According to DFT-HSE06, Ni9GaGe2 (No. 164) (remark: doubtful) has a mixing energy relative to Ni3Ge and Ni3Ga in the Pm-3m structure of -49.69 meV atom⁻¹.
According to rev-vdW-DF2, Ir4GeSi (No. 123) has an electronic DOS in a window of about ±0.2 eV centered on the Fermi energy of 0.882 states/eV per atom.
According to DFT-PBEsol, Sr2CuRuFe2Si4 (No. 21) (remark: doubtful) has a mean atomic volume of 16.8 A^3/atom.
When ZnSe (F-43m) is measured, the band gap is 2.58 eV (298 K, direct). At the r2SCAN+D3(BJ) level, zinc-blende ZnSe shows a calculated minimum vertical band gap of 1.984 eV.
According to DFT-PBEsol, YGe3 (No. 63) (+2.4% biaxial strain parallel to (010)) has an a-axis lattice constant of 4.086 Å, a b-axis lattice constant of 20.38 Å, a lattice parameter c of 3.969 Å, a D_calc of 6.166 g/cm3, a mean nearest-neighbour (NN) spacing of 2.626 Å and a shortest Y–neighbor distance in the first coordination shell of 2.967 Å.
At the DFT-HSE06 level, InAu2Sb (No. 166) shows a calculated energy band gap of 0.00 eV.
At the HISS level, Si2STe3 (No. 8) shows a calculated energy band gap of 1.64 eV.
At the DFT-PBEsol level, Ag4AuSn (C2) shows an electronic DOS in a window of about ±0.4 eV centered on the Fermi energy of 0.261 states/eV per atom.
At the r2SCAN+SOC level, Pb3ZnSeTe3 (No. 38) shows a formation energy of -0.41 eV per atom.
In the lab, N2 (Pa-3) shows an optical gap of 8.5 eV (film, 6 K, VUV absorption). At the HSE06+D3 level, nitrogen (No. 63) (+3% uniaxial deformation along [010]) shows a calculated minimum vertical band gap of 9.653 eV, an energy relative to the unstrained structure of -0.053 meV atom⁻¹ and a σ (uniaxial, tension positive) of 0.137 GPa.
According to MS-PBEl, MgZn2SeTe2 (No. 156) (+2.4% uniaxial deformation along [0001]) has a calculated energy band gap of 0.83 eV.
According to DFT-PBEsol, Mo4GeSn3 (No. 215) has an electronic DOS in a window of about ±0.2 eV centered on the Fermi energy of 1.076 states/eV per atom, a spin polarization P close to the Fermi level of 45.22 % and a largest atomic spin magnetic moment of 1.557 μB.
According to MS2, MgZrIrNi (F-43m) has a calculated energy band gap of 0.00 eV.
According to r2SCAN+D3(BJ)-ATM, h-yttrium indium oxide (remark: doubtful: it includes the strain energy of another functional's geometry) has a formation energy of -2.90 eV per atom.
At the CAM-B3LYP level, NaZnSO4F (No. 15) shows a calculated energy band gap of 9.88 eV.
According to DFT-PBEsol, cristobalite-like germanium diselenide (No. 122) (remark: without LO-TO splitting) has a highest phonon wavenumber at q = 0 (without LO–TO splitting) of 290 cm⁻¹.
According to DFT (LDA), MgY2HfO6 (R-3) has a Debye temperature from elastic constants of 481.6 K.
According to DFT-PBEsol, MnCd3Se4 (No. 111) has a formation energy of -0.49 eV per atom.
At the DFT-HSE06 level, Ba3SSe2 (No. 164) (at the lattice parameters of Pb3SSe2) shows a calculated minimum vertical band gap of 2.442 eV.
At the r2SCAN-L level, Cs4InF5 (No. 79) shows a me* of 1.02 m_e.
At the AM05 level, Ti3AlCo4 (No. 229) (remark: doubtful: it includes the strain energy of another functional's geometry) shows a formation energy of -0.44 eV per atom.
According to DFT-HSE06, Au6In (No. 123) (remark: without LO-TO splitting) has a highest phonon wavenumber at q = 0 (without LO–TO splitting) of 143 cm⁻¹.
At the DFT-HSE06 level, omega-phase titanium (-0.75% uniaxial deformation along [0001]) shows a lowest optical-branch frequency at the BZ center (negative for an imaginary mode) of 116.5 cm⁻¹.
According to HSE06+D3(BJ), SnPt2S4Se2 (P3m1) has a B0 of 57 GPa.